DFT results

HSE06 gives tetragonal ThNBr (thorium nitride bromide) (P4/nmm) a computed lowest direct bandgap of 3.86 eV.
HSE06 predicts that trigonal CsCu3S2 (P-3m1) has a computed lowest direct bandgap of 2.87 eV.
HSE06 gives rhombohedral NaScTe2 (R-3m) a computed lowest direct bandgap of 2.15 eV.
r²SCAN gives CaBiO2Br (Cmcm) a computed lowest direct bandgap of 4.15 eV.
r²SCAN gives LiAlS2 (P1) (no spin) a computed lowest direct bandgap of 3.69 eV.
HSE06 predicts that monoclinic InGaO3 (C2/m) has a computed lowest direct bandgap of 3.57 eV. Measurements on it find a band gap of 3.3 eV (β-Ga2O3 type, approximate).
HSE06 gives LiInGeO4 (P4122) a computed lowest direct bandgap of 4.08 eV.
HSE06 predicts that Ag2TeS3 (Cc) has a computed lowest direct bandgap of 2.27 eV.
HSE06 gives rhombohedral BaSrTi2O6 (BST50) (R3m) a computed lowest direct bandgap of 3.73 eV. Experimentally, BaSrTi2O6 (alloy, Pm-3m) has a smallest direct gap of 3.96 eV (film, optical transmittance).
HSE06 predicts that tetragonal K2BaO2 (P-4m2) has a computed lowest direct bandgap of 3.45 eV.
HSE06 predicts that rhombohedral PbMg2SnO6 (R-3) has a computed lowest direct bandgap of 3.21 eV.
HSE06 gives spinel cadmium aluminum selenide a computed lowest direct bandgap of 2.44 eV. Experimentally, CdAl2Se4 (I-4) has a band gap of 3.08 eV (13 K, optical energy gap).